Calculated properties

Compound & Symmetry & System & Method & Remark & Result & experiment \\
\hline
BaCoPtGa$_2$ & P2$_1$/c & - & DFT (PBE) & - & unit cell dimension a 8.181 Å; b-axis length 6.613 Å; unit-cell parameter c 8.074 Å; conventional unit-cell parameter β 93.20 degrees & - \\
YCo$_4$Ni & P$\bar{6}$m2 & - & SevenNet-0 (machine-learned potential) & - & lowest Γ-point phonon frequency excluding acoustic modes (imaginary reported as negative) 84.57 1/cm & - \\
IrO2 & P42/mnm & - & DFT (PBEsol) & - & atomic volume 11 Å³ per atom & volume 10.68 Å³/atom (diffraction) \\
ZrTiGe$_2$ & Pmma & +2% (001) biaxial strain, out-of-plane dimension fixed & DFT (PBE) & - & near-Fermi-level density of states (DOS, window half-width ≈ 0.4 eV) 0.604 states/eV per atom; energy difference ΔE with respect to the unstrained lattice 12.24 meV atom⁻¹; mean biaxial stress (tension positive) 5.635 GPa & - \\
MgY$_4$ScIr$_2$ & R$\bar{3}$m & - & DFT (PBE) & - & atomic volume 23 Å³ per atom & - \\
BiSbS$_3$ & C2 & +2.4% isotropic strain within the (100) plane & CHGNet 0.3.0 (machine-learned potential) & doubtful: it relaxed to a cell whose proportions differ from the given one's by over 8% & energy difference ΔE with respect to the unstrained lattice 1.844 meV atom⁻¹; mean biaxial stress (tension positive) 0.332 GPa & - \\
InBi & R$\bar{3}$m & - & DFT-LDA & - & near-Fermi-level density of states (DOS, window half-width ≈ 0.2 eV) 0.614 states/eV per atom; ⟨v$_F$⟩ 10.50 10⁵ m/s & - \\
MoSi7C8 & R3m & at 4 GPa & DFT (PBE) & - & volumetric change -1.800 % & - \\
SnPb3SSe2Te & Fmm2 & - & DFT (PBEsol) & - & atomic volume 28 Å³ per atom & - \\
Te-I & - & - & DFT (PBE) & - & atomic volume 35 Å³ per atom & volume 34.00 Å³/atom (diffraction) \\
HfTaGe$_2$ & P4/mmm & - & WC & - & near-Fermi-level density of states (DOS, window half-width ≈ 0.2 eV) 0.501 states/eV per atom; ⟨v$_F$⟩ 5.028 10⁵ m/s & - \\
ScSi2NbO8 & I-4m2 & -1.2% biaxial strain in the (110) plane & r2SCAN meta-GGA & - & strain component in the direction normal to (110) 1.349 % & - \\
Li$_2$TaNbO$_6$ & R$\bar{3}$ & +2% (0001) biaxial strain, out-of-plane dimension fixed & mBJ & - & directionally averaged hole effective mass (harmonic mean) 2.801 m₀ & - \\
LiAg$_2$Al & P4/mmm & +1% isotropic strain within the (001) plane & BLYP & - & theoretical E$_{gap}$ 0.0 eV & - \\
HfTi$_2$Ni$_3$Sn$_3$ & Imm2 & under uniaxial strain of +1.6% in the [001] direction & DFT (PBE) & doubtful & m$_e$* 0.71 m₀ & - \\
zinc-blende GaSb & F$\bar{4}$3m & under uniaxial strain of +3% in the [111] direction & DFT-LDA & - & energy difference ΔE with respect to the unstrained lattice 7.219 meV atom⁻¹; uniaxial stress σ (positive in tension) 2.889 GPa & - \\
alpha-Si$_3$N$_4$ & P31c & -3% isotropic strain within the (0001) plane & DFT (PBE) & - & unit cell dimension a 7.575 Å; unit-cell parameter c 5.764 Å; density 3.253 g cm⁻³; mean nearest-neighbor separation 1.716 Å; minimum distance from N to its nearest neighbors 1.705 Å; longest N–X distance (X = first-shell neighbor) 1.747 Å & unstrained Si3N4 (α, P31c): a = 7.759, c = 5.613 Å, density 3.19 g/cm³ \\
MoReTe$_4$ & P$\bar{6}$m2 & - & PBE+D3(BJ) & - & heat of formation 0.0 eV/atom & - \\
YScIn$_2$N$_4$ & Pm & -1.5% isotropic strain within the (001) plane & r2SCAN meta-GGA & - & theoretical E$_g$^dir 1.593 eV & - \\
Al$_4$As$_6$GaIn & P3m1 & - & PBE0@PBE & - & theoretical E$_g$^dir 2.093 eV & - \\
Pb$_2$SrP$_2$O$_8$ & R$\bar{3}$m & - & HSE06 hybrid DFT & - & theoretical E$_g$^dir 5.494 eV & - \\
L10 NiFe & P4/mmm & at 6 GPa & DFT (PBEsol) & without LO-TO splitting & highest Γ-point phonon frequency 316 1/cm & - \\
C11b TaNi$_2$ & - & external pressure of 9 GPa & DFT (PBEsol) & - & near-Fermi-level density of states (DOS, window half-width ≈ 0.2 eV) 0.438 states/eV per atom; ⟨v$_F$⟩ 4.208 10⁵ m/s & - \\
CuAu-type NaBi & - & - & DFT (PBEsol) & - & heat of formation -0.3 eV/atom & formation enthalpy -15.6 kcal/mol (298 K) \\